Simulation summary

monoclinic HfW3Si3Ge (Pm) by MACE-MPA-0 (machine-learned potential) → cell volume per atom 15.2 A^3/atom
tetragonal Pb3STe2 (I4/mmm) by r2SCAN → cell volume per atom 32.3 A^3/atom
triclinic InSbTe3 (P-1) by PBE+D3(BJ) → cell volume per atom 30.7 A^3/atom
cubic WO3 (Pm-3m), under biaxial strain of +1.6% in the (001) plane by PET-OMat-S (machine-learned potential) → cell volume per atom 14.8 A^3/atom; vs experiment: unstrained WO3 (P21/c): volume 13.24 Å³/atom (diffraction)
monoclinic Co4B3 (C2/c) by LDA → cell volume per atom 7.8 A^3/atom
RuNiGe (P63/mmc) by LDA → cell volume per atom 12.5 A^3/atom
trigonal ordered Si0.5Ge0.25Sn0.25 (P3m1) by WC → cell volume per atom 24.4 A^3/atom
9R Li (R-3m), -1% uniaxial strain along [0001] by r2SCAN → cell volume per atom 20.3 A^3/atom; vs experiment: unstrained Li (R-3m): volume 21.06 Å³/atom (20 K, diffraction)
monoclinic PbSi5C3Ge3 (Cm) by r2SCAN → cell volume per atom 16.2 A^3/atom
zincblende Si0.5Ge0.5 by PBE → cell volume per atom 22.1 A^3/atom
cubic ZnS by PBE → cell volume per atom 20.1 A^3/atom; vs experiment: volume 19.09 Å³/atom (diffraction)
cubic CoSbS (P2_13) by PET-OMAD-S (machine-learned potential) → cell volume per atom 15.9 A^3/atom; vs experiment: CoSbS (Pmn21): volume 17.15 Å³/atom (diffraction)